Simulation summary

r2SCAN meta-GGA predicts that a chromium substitutional on silicon (CrSi) (9-fold site) in trigonal Pt₂Si [P31m, #157] (1 in 9) has a D(E) averaged from about 0.4 eV below to about 0.4 eV above EF of 0.313 states/eV per atom, a spin polarization near EF of 28.69 %, a net spin magnetization integrated over the cell of 3.142 μ_B and a largest atomic spin magnetic moment of 2.995 μ_B.
r2SCAN meta-GGA predicts that a molybdenum substitutional on titanium (MoTi) in tetragonal Zn₂TiO₄ (1 in 4) has a net spin magnetization integrated over the cell of 2 μ_B.
r2SCAN+SOC predicts that the (100) face of tetragonal Hf₂NiZnN [P4/nmm, #129] (6.8 Å film) has a D(E) averaged from about 0.2 eV below to about 0.2 eV above EF of 0.560 states/eV per atom.
vdW-DF3-opt1 predicts that tetragonal Na₄SnSe₄ [P4̄2₁c, #114] (remark: doubtful: it includes the strain energy of another functional's geometry) has an E_f of -0.95 eV/atom.
r2SCAN meta-GGA gives a palladium substitutional on gallium (PdGa) in tetragonal Ga₂S₂Te [I4₁md, #109] (1 in 12) a substitution energy E_sub of 2.75 eV.
HSE06 hybrid DFT gives tetragonal Cr₂Mn₃Al [P4/mmm, #123] a D(E) averaged from about 0.4 eV below to about 0.4 eV above EF of 0.260 states/eV per atom.
DFT-LDA gives a neutral Sn vacancy (site 2 of 2) in SnGe3 [R3m] (32-atom cell, Ge-rich) (remark: doubtful: it includes the strain energy of another functional's geometry) an energy of formation of 3.05 eV.
HSE06 hybrid DFT predicts that the (112̄0) face of rhombohedral GaAl₃BAs₅ [R3m, #160] (7.8 Å film) has a calculated band-gap energy of 1.56 eV.
r2SCAN meta-GGA predicts that the (001) face of orthorhombic FeNi₂ [Cmcm, #63] (8.7 Å film) has a work function Φ of 4.71 eV.
DFT (PBEsol) predicts that a neutral platinum monovacancy (VPt) in a sheet of Ge₂PtS₂Te₂ (35-atom cell, from the pure elements) has an energy of formation of 2.59 eV.
DFT (PBEsol) predicts that Ag4Al3 [R3] has a volume of 16.1 Å^3/atom.
r2SCAN+rVV10 predicts that a neutral strontium monovacancy (VSr) in tetragonal Sr₂MnTe₂F₂ [P4̄m2, #115] (28-atom cell) has a calculated largest Eg near the Fermi energy of 1.754 eV and a calculated HOMO-LUMO energy gap ΔEHL of 0.000 eV.
MACE-MPA-0 (machine-learned potential) predicts that the (100) face of orthorhombic Ni₃CuAl₂ [Cmmm, #65] (3.5 Å film) has a surface energy of 1.96 J/m2.
SCAN+rVV10 predicts that a copper substitutional on nickel (CuNi) in rhombohedral PdNiF₆ [R3̄, #148] (1 in 4) has a net spin magnetization integrated over the cell of 7 μ_B and a largest atomic spin magnetic moment of 1.704 μ_B.
PET-OMat-S (machine-learned potential) gives ScAgZrS4 [Imma] a G_Hill of 22.75 GPa, a Young's modulus E in the Hill approximation of 61.38 GPa, a Hill-averaged Poisson ratio of 0.349, a polycrystalline P-wave velocity of 4.976 km s⁻¹, a polycrystalline transverse sound velocity of 2.398 km s⁻¹ and a θD from the mean sound velocity of 285.1 K.
HSE12s predicts that the (100) face of tetragonal CsTcO₄ (9.0 Å film) has a VBM depth below vacuum of 8.65 eV.
DD-RSH-CAM+SOC gives a tellurium substitutional on selenium (TeSe) (site 3 of 3) in monoclinic ordered GeS₀.₅Se₁.₅ [Cm, #8] (8.33% Te) a calculated largest Eg near the Fermi energy of 2.382 eV and a calculated HOMO-LUMO energy gap ΔEHL of 2.382 eV.
HSE06 hybrid DFT predicts that a neutral O vacancy (6-fold site) in Ba2CuWO6 [I4/mmm] (30-atom cell) (remark: doubtful) has a calculated largest Eg near the Fermi energy of 1.398 eV.
r2SCAN meta-GGA predicts that the (100) face of tetragonal Ti₃Ge₂ [P4/mbm, #127] (13.5 Å film) has a ⟨dNN⟩ of 2.587 Å, a z_max − z_min of the slab's atomic positions of 12.15 Å and a shortest interatomic distance d_min of 2.559 Å.
rev-vdW-DF2 gives orthorhombic Rh₂B [Pnnm, #58] a D(E) averaged from about 0.2 eV below to about 0.2 eV above EF of 0.861 states/eV per atom.
MACE-MPA-0 (machine-learned potential) predicts that triclinic Sr₂IrBiO₆ [P1̄, #2] (remark: not the ground state; doubtful) has a θD from the mean sound velocity of 279.7 K.
LAK predicts that an arsenic substitutional on silicon (AsSi) in tetragonal YAu₂Si₂ [I4/mmm, #139] (1 in 10) has a D(E) averaged from about 0.4 eV below to about 0.4 eV above EF of 0.217 states/eV per atom.
DFT (PBEsol) gives the (110) surface of Ru2CoNi2Al5 [P4mm] (6.2 Å film) a work function Φ of 4.92 eV.
HISS predicts that P substituting for O in Li2O [Pnma] (12.5% P) has a calculated largest Eg near the Fermi energy of 1.839 eV, a calculated HOMO-LUMO energy gap ΔEHL of 1.252 eV, a net spin magnetization integrated over the cell of 1 μ_B and a largest atomic spin magnetic moment of 0.466 μ_B. In the lab, undoped Li2O (Fm-3m) shows a band gap of 8.0 eV.